Calculations on BaCaHg2 in Fm-3m, No. 225 with r2SCAN meta-GGA yield a net spin moment of 0.00 μB per atom.

With r2SCAN meta-GGA, we obtain for YSeS in Immm, No. 71 a net spin moment of 0.00 μB per atom.

Calculations on Ni5Ga3 in Cmmm, No. 65 with r2SCAN meta-GGA yield a net spin moment of 0.00 μB per atom.

Calculations on La2Pd2Ga in P4/mbm, No. 127 with r2SCAN meta-GGA yield a net spin moment of 0.00 μB per atom.

Calculations on InAl2Sb3 in Cc, No. 9 with r2SCAN meta-GGA yield a net spin moment of 0.00 μB per atom.

With r2SCAN meta-GGA, we obtain for CaPdCd2 in Pnma, No. 62 a net spin moment of 0.00 μB per atom.

Calculations on PbNb6Te8 in P-3, No. 147 with r2SCAN+rVV10 yield a net spin moment of 0.00 μB per atom.

With r2SCAN+rVV10, we obtain for Cu4In3AlSe8 in P1, No. 1 a net spin moment of 0.00 μB per atom.

With r2SCAN+rVV10, we obtain for TaPtTe5 in Cmcm, No. 63 a net spin moment of 0.00 μB per atom.

Experiment gives Co (Fm-3m) a net moment of 1.75 μB/atom (extrapolated to 0 K, by extrapolation from cubic alloys). With r2SCAN+rVV10, we obtain for Co in Fm-3m, No. 225 a net spin moment of 1.84 μB per atom.

With r2SCAN+rVV10, we obtain for LaRh3Cu2 in P6/mmm, No. 191 (remark: the magnetic order is undecided) a net spin moment of 0.00 μB per atom.

Calculations on V3GaC2 in P63/mmc, No. 194 with DFT (PBEsol) yield a net spin moment of 0.00 μB per atom.